Calculated properties

- SrBiO2Cl (Cmcm), (100) surface, 11.4 Å film: DFT (PBEsol) calculated E$_g$ 1.6 eV; vs experimental value: bulk SrBiO2Cl (Cmcm): band gap = 3.5 eV (powder)
- rhombohedral In$_2$NbVO$_6$ (R$\bar{3}$): revTPSS density of electronic states g(E) within roughly 0.4 eV on either side of the Fermi level 0.437 states/eV per atom, spin polarization around the Fermi energy 26.86 %, maximum local spin moment 1.582 μ_B
- Ga$_4$AlP$_5$, (100) thin film, film thickness ~9 Å, {310}-oriented with respect to the parent cubic axes, B in place of the outermost Ga: DFT (PBE) mean NN distance 2.189 angstrom, separation of the outermost nuclei along the surface normal 8.320 angstrom, substituent–host nearest-neighbor distance in the film 1.785 angstrom
- orthorhombic chromium monoboride, (001) surface plane, 10.1 Å thick film: DFT (PBEsol) mean NN distance 1.936 angstrom, height difference between the highest and lowest nuclei in the film 8.684 angstrom, smallest interatomic separation 1.739 angstrom